tetragonal Zr2Sn (No. 140) was studied in DFT-PBEsol, where its average volume per atom equals 22.2 Å^3/atom.
Within vdW-DF3-opt2, trigonal Sr3Bi2 (No. 164) is found to have an average volume per atom of 39.6 Å^3/atom.
Within DFT-HSE06, Na2La2SSe3 (P3m1) is found to have an average volume per atom of 28.4 Å^3/atom.
trigonal Pb3SeTe2 (No. 164) was studied in WC, where its average volume per atom equals 32.3 Å^3/atom.
Within DFT-HSE06, cubic W3Zn (No. 223) is found to have an average volume per atom of 15.2 Å^3/atom.
Within DFT-r2SCAN, orthorhombic SrRu2P2 (No. 69) is found to have an average volume per atom of 18.4 Å^3/atom.
Within r2SCAN+rVV10, Zr3IrCu2Zn3 (P-62m) is found to have an average volume per atom of 16.0 Å^3/atom.
tetragonal In4BiSb2Se (No. 121) (under biaxial strain of +1% in the (100) plane) was studied in DFT-HSE06, where its average volume per atom equals 36.1 Å^3/atom.
In the lab, PbO (Pbcm) shows a volume of 19.30 Å³/atom (diffraction). orthorhombic PbO was studied in r2SCAN+rVV10, where its average volume per atom equals 19.2 Å^3/atom.
tetragonal GeSi5 (No. 119) (-2.4% [001] uniaxial strain) was studied in Tersoff (force field), where its average volume per atom equals 20.3 Å^3/atom.
Within DFT-PBEsol, Ti3TaNb2W3Al3 (Imm2) is found to have an average volume per atom of 16.1 Å^3/atom.
Within DFT-r2SCAN, tetragonal Mn3Co4Ge (No. 139) (under biaxial strain of +0.8% in the (100) plane) is found to have an average volume per atom of 11.6 Å^3/atom.
Within DFT-r2SCAN, tetragonal Cs2KMoBrF5 (No. 107) (under biaxial strain of -3% in the (001) plane) is found to have an average volume per atom of 23.7 Å^3/atom.
In experiments on unstrained RuAl (Pm-3m), the volume is 13.39 Å³/atom (diffraction). CsCl-type RuAl (under biaxial strain of -1% in the (110) plane) was studied in DFT-r2SCAN, where its average volume per atom equals 13.1 Å^3/atom.
Within optB88-vdW, hexagonal SrAg2Al3 (No. 191) is found to have an average volume per atom of 20.8 Å^3/atom.
Within r2SCAN+rVV10, tetragonal LaCr2Si2C (No. 123) is found to have an average volume per atom of 14.4 Å^3/atom.
Within DFT-r2SCAN, orthorhombic PdP2S6 (No. 53) is found to have an average volume per atom of 22.8 Å^3/atom.
Within DFT (LDA), trigonal ordered Rb0.5K2.5P (No. 156) (under biaxial strain of +1.5% in the (0001) plane) is found to have an average volume per atom of 33.5 Å^3/atom.
hexagonal ZrTi5O6 (No. 189) was studied in AM05, where its average volume per atom equals 10.4 Å^3/atom.
orthorhombic Ca2ThS4 (No. 65) (-1.5% [001] uniaxial strain) was studied in MS-PBEl, where its average volume per atom equals 28.2 Å^3/atom.
Within DFT-PBEsol, monoclinic In2B2O4SeS (No. 8) is found to have an average volume per atom of 17.4 Å^3/atom.
Within mBEEF, orthorhombic WAl (No. 63) is found to have an average volume per atom of 14.8 Å^3/atom.
Within DFT-HSE06, hexagonal NbMoPt6 (No. 187) is found to have an average volume per atom of 15.3 Å^3/atom.
cubic ZrMnCoGe (No. 216) (under biaxial strain of +3% in the (001) plane) was studied in DFT-r2SCAN, where its average volume per atom equals 14.1 Å^3/atom.